Calculated properties

Cd2 Mg3 S2 Te3 in R3m, (0001) plane strained biaxially by -1%
functional: PET-MAD-S 1.6 (machine-learned potential)
remark: without LO-TO splitting
highest-frequency Γ mode without LO–TO splitting: 318 cm-1

Ba2AgCuP2 in P-6m2
functional: HSE06
remark: without LO-TO splitting
highest-frequency Γ mode without LO–TO splitting: 250 cm-1

Lu1 N2 V1 in P63/mmc, keeping the LuNbN2 lattice
functional: PBEsol
remark: without LO-TO splitting
highest-frequency Γ mode without LO–TO splitting: 616 cm-1

Co2 Mo1 in Immm
functional: PBEsol
remark: without LO-TO splitting
highest-frequency Γ mode without LO–TO splitting: 244 cm-1

Ag2 Cu1 Ru1 in P4mm
functional: r2SCAN
remark: without LO-TO splitting
highest-frequency Γ mode without LO–TO splitting: 222 cm-1

N2 O1 Se3 in Cc
functional: rVV10
remark: without LO-TO splitting
highest-frequency Γ mode without LO–TO splitting: 779 cm-1

KNaCdO2 in C2/m
functional: B3LYP
remark: without LO-TO splitting
highest-frequency Γ mode without LO–TO splitting: 460 cm-1

CaWO4 in P2/c, +1.6% biaxial strain in the (100) plane, other dimensions held
functional: r2SCAN
remark: without LO-TO splitting
highest-frequency Γ mode without LO–TO splitting: 902 cm-1
expt.: unstrained CaWO4 (I41/a): highest zone-centre phonon = 911 cm⁻¹ (room-temperature Raman scattering)

silver hexathiohypodiphosphate in Imm2
functional: r2SCAN
remark: without LO-TO splitting
highest-frequency Γ mode without LO–TO splitting: 496 cm-1

Tl3Ga3S3Te2Se in P31m
functional: LDA
remark: without LO-TO splitting
highest-frequency Γ mode without LO–TO splitting: 258 cm-1

As4 Ga4 In1 P1 in R3m, P = 2 GPa
functional: r2SCAN
remark: without LO-TO splitting
highest-frequency Γ mode without LO–TO splitting: 372 cm-1

disodium hexafluorotitanate in P-31m
functional: PET-MAD-S 1.6 (machine-learned potential)
remark: without LO-TO splitting
highest-frequency Γ mode without LO–TO splitting: 586 cm-1

Nb1 Pt2 V1 in P4/mmm
functional: PET-OMat-S (machine-learned potential)
remark: without LO-TO splitting
highest-frequency Γ mode without LO–TO splitting: 244 cm-1

Ca5 Sr1 Te6 in C2/m
functional: HSE06
remark: without LO-TO splitting
highest-frequency Γ mode without LO–TO splitting: 214 cm-1

In2S3 in C2/m
functional: r2SCAN
remark: without LO-TO splitting
highest-frequency Γ mode without LO–TO splitting: 311 cm-1
expt.: In2S3 (beta, I41/amd): highest zone-centre phonon = 368 cm⁻¹ (300 K, Raman)

Al3 Co4 W1 in I4/mmm, keeping the WRu4Al3 lattice
functional: r2SCAN
remark: without LO-TO splitting
highest-frequency Γ mode without LO–TO splitting: 309 cm-1

Pb3Se2Te in P-3m1
functional: PBEsol
remark: without LO-TO splitting
highest-frequency Γ mode without LO–TO splitting: 142 cm-1

Br2 S2 Zr1 in C2/m
functional: r2SCAN+D3(BJ)-ATM
remark: without LO-TO splitting
highest-frequency Γ mode without LO–TO splitting: 557 cm-1

Zr2Fe2Al in Immm
functional: EAM (force field)
remark: without LO-TO splitting
highest-frequency Γ mode without LO–TO splitting: 356 cm-1

In2AlGaS4 in I-42m
functional: PET-MAD-S 1.6 (machine-learned potential)
remark: without LO-TO splitting
highest-frequency Γ mode without LO–TO splitting: 460 cm-1

As1 K1 Li2 in R-3m
functional: PBEsol
remark: without LO-TO splitting
highest-frequency Γ mode without LO–TO splitting: 434 cm-1

Na1 O6 Pb2 Ru1 in R3
functional: MACE-MPA-0 (machine-learned potential)
remark: without LO-TO splitting
highest-frequency Γ mode without LO–TO splitting: 528 cm-1

Ag2Bi2S3Se in C2, on the lattice of Ag2Tl2S3Se
functional: PET-MAD-S 1.6 (machine-learned potential)
remark: without LO-TO splitting
highest-frequency Γ mode without LO–TO splitting: 310 cm-1

LaAlPAs in R3m
functional: r2SCAN+D3(BJ)-ATM
remark: without LO-TO splitting
highest-frequency Γ mode without LO–TO splitting: 427 cm-1

Ge1 Mg6 O8 in Fm-3m, P = 6 GPa
functional: r2SCAN
remark: without LO-TO splitting
highest-frequency Γ mode without LO–TO splitting: 645 cm-1

Au1 I2 K3 in I4/mmm
functional: LDA
remark: without LO-TO splitting
highest-frequency Γ mode without LO–TO splitting: 135 cm-1

Ca2Ag3Ga in Cm
functional: PET-OMat-S (machine-learned potential)
remark: without LO-TO splitting
highest-frequency Γ mode without LO–TO splitting: 184 cm-1

Al3 Cu1 Fe2 in P4/mmm, [110] axis strained uniaxially by +1.5%
functional: PBEsol
remark: without LO-TO splitting
highest-frequency Γ mode without LO–TO splitting: 383 cm-1

GaAlB2N4 in Amm2
functional: PET-OMat-S (machine-learned potential)
remark: without LO-TO splitting
highest-frequency Γ mode without LO–TO splitting: 919 cm-1

Ag1 Al1 Zr1 in P-6m2
functional: SOGGA
remark: without LO-TO splitting
highest-frequency Γ mode without LO–TO splitting: 319 cm-1

Cs2 In1 Sc1 Te4 in C2
functional: r2SCAN
remark: without LO-TO splitting
highest-frequency Γ mode without LO–TO splitting: 264 cm-1

Ag3 Cu1 in I4/mmm
functional: HSE06
remark: without LO-TO splitting
highest-frequency Γ mode without LO–TO splitting: 170 cm-1